Simulation summary

* NbZrTi2N4 (space group Pmm2): DFT-PBEsol density of states within about 0.2 eV of the Fermi energy 0.442 states/eV per atom, G_VRH 150.5 GPa, Young's modulus (Voigt–Reuss–Hill average) 385.4 GPa, ν_H 0.281, isotropic aggregate V_P 8.507 km s⁻¹, transverse acoustic velocity v_T in polycrystalline form 4.697 km s⁻¹
* rhombohedral LuNiF6 (space group R-3): DFT-PBEsol density of states within about 0.2 eV of the Fermi energy 0.512 states/eV per atom, spin polarization near the Fermi level 99.99 %, G_VRH 14.96 GPa, Young's modulus (Voigt–Reuss–Hill average) 33.46 GPa, single-crystal elastic constant C11 31.16 GPa, single-crystal elastic constant C12 -9.96 GPa
* tetragonal ZrMg2Ga (space group I4/mmm), using the ZrIn2Ga cell parameters: r2SCAN+D3(BJ)-ATM density of states within about 0.2 eV of the Fermi energy 0.980 states/eV per atom, mean Fermi speed 3.373 10⁵ m/s
* rhombohedral SrCu4Sb2 (space group R-3m): HSE12s density of states within about 0.2 eV of the Fermi energy 0.146 states/eV per atom
* rhombohedral TiF (space group R-3m), P = 6 GPa: SCAN+rVV10 density of states within about 0.2 eV of the Fermi energy 0.303 states/eV per atom, mean Fermi speed 1.709 10⁵ m/s
* body-centered tetragonal In, uniaxial [001] strain of -2%: PBEsol+D3(BJ) density of states within about 0.2 eV of the Fermi energy 0.431 states/eV per atom, mean Fermi speed 15.43 10⁵ m/s, orientationally averaged unscreened plasma frequency 11.16 eV, ω_p (basal plane) 11.13 eV, c-axis Drude plasma frequency 11.21 eV, product of resistivity and electron mean free path, averaged over directions 6.471 10⁻¹⁶ Ω m² [experimental value: unstrained In (I4/mmm): plasma energy = 10.9 eV (unrestricted Drude plus two-Lorentz fit)]
* monoclinic VAs4 (space group C2/c): DFT-HSE06 density of states within about 0.2 eV of the Fermi energy 0.348 states/eV per atom
* trigonal NiCu2 (space group P-3m1): SG4 density of states within about 0.2 eV of the Fermi energy 0.599 states/eV per atom, mean Fermi speed 4.685 10⁵ m/s, orientationally averaged unscreened plasma frequency 5.981 eV, ω_p (basal plane) 6.134 eV, c-axis Drude plasma frequency 5.662 eV, product of resistivity and electron mean free path, averaged over directions 7.181 10⁻¹⁶ Ω m²
* orthorhombic WRu2Ir (space group Ama2): DFT-r2SCAN density of states within about 0.2 eV of the Fermi energy 0.588 states/eV per atom
* hexagonal ordered Mg0.5Zn1.5Ag (space group P6/mmm): DFT-r2SCAN density of states within about 0.2 eV of the Fermi energy 0.284 states/eV per atom, orientationally averaged unscreened plasma frequency 6.822 eV, ω_p (basal plane) 6.435 eV, c-axis Drude plasma frequency 7.538 eV, product of resistivity and electron mean free path, averaged over directions 11.47 10⁻¹⁶ Ω m², ρλ figure of merit for basal-plane transport 12.17 10⁻¹⁶ Ω m²
* Ru2AlP (space group P4/mmm): SCAN density of states within about 0.2 eV of the Fermi energy 0.161 states/eV per atom, mean Fermi speed 8.226 10⁵ m/s
* tetragonal LaCuAlSi2 (space group I4mm), using the LaPtAlSi2 cell parameters: DFT-PBEsol density of states within about 0.2 eV of the Fermi energy 0.257 states/eV per atom, orientationally averaged unscreened plasma frequency 4.981 eV, ω_p (basal plane) 5.756 eV, c-axis Drude plasma frequency 2.858 eV, product of resistivity and electron mean free path, averaged over directions 17.86 10⁻¹⁶ Ω m², ρλ figure of merit for basal-plane transport 13.76 10⁻¹⁶ Ω m²